Computed values

With HSE, we obtain for TlAgCd2S4 (Pc) a calculated energy gap of 1.2 eV.

With r²SCAN, we obtain for Cr3AlN4 (I4/mmm, tetragonal) a V/N of 9 Å³/atom.

With r²SCAN, we obtain for KScC2O6 (R-3m, rhombohedral) a K0 of 56 GPa.

Calculations on AuK2CsO2 (Pnma, orthorhombic) with r²SCAN yield a V/N of 24 Å³/atom. Experiment gives AuK2CsO2 (Pnma) a volume of 23.91 Å³/atom (diffraction).

Calculations on LaZrAs4 (Pmn21) with r²SCAN yield a density of 6.64 g/cm3, an E_compound − E_competing phases of 87 meV atom⁻¹, a cohesive energy Ec of 4.53 eV per atom and a D(EF) of 0.46 per eV per atom.

Calculations on CeBC3 (Cmmm, orthorhombic) with GGA-PBE yield a maximum magnetic moment on an individual atom of 0.55 Bohr magnetons, a saturation magnetic polarisation Js of 0.00 T, an absolute spin polarisation at the Fermi level of 0.0 % and a ferromagnetic stabilization energy relative to the lowest competing magnetic order of -2 meV per magnetic atom.

Calculations on CsCr2F6 (P212121) with r2SCAN+U yield a density of 3.59 g/cm3 and an E_compound − E_competing phases of 41 meV atom⁻¹.

With GGA-PBE, we obtain for FeY3Li3Ge2 (P-62m, hexagonal) a maximum magnetic moment on an individual atom of 2.63 Bohr magnetons, a saturation magnetic polarisation Js of 0.00 T, an absolute spin polarisation at the Fermi level of 0.0 % and a ferromagnetic stabilization energy relative to the lowest competing magnetic order of -13 meV per magnetic atom.

Calculations on VMgO3 (R-3, rhombohedral) (bands: r2scan, kelvin: 600) with r2SCAN+DMFT on the frontier bands at 600 K, paramagnetic yield a band gap in the paramagnetic state (frontier-band DMFT) of 2.2 eV and a persistent local magnetic moment along one axis in the paramagnetic state (frontier-band DMFT) of 1 Bohr magnetons.

Calculations on ZrLu2S4 (Cmmm, orthorhombic) with r²SCAN yield a K0 of 79 GPa.

Calculations on Cd2GeSiAs4 (I-4, tetragonal) with HSE yield a calculated energy gap of 1.0 eV.

With DD-r2SCANH with spin-orbit coupling, we obtain for CuBS2 (C222, orthorhombic) an energy by which the lowest direct gap exceeds the band gap with the DD-r2SCANH functional of 0.17 eV.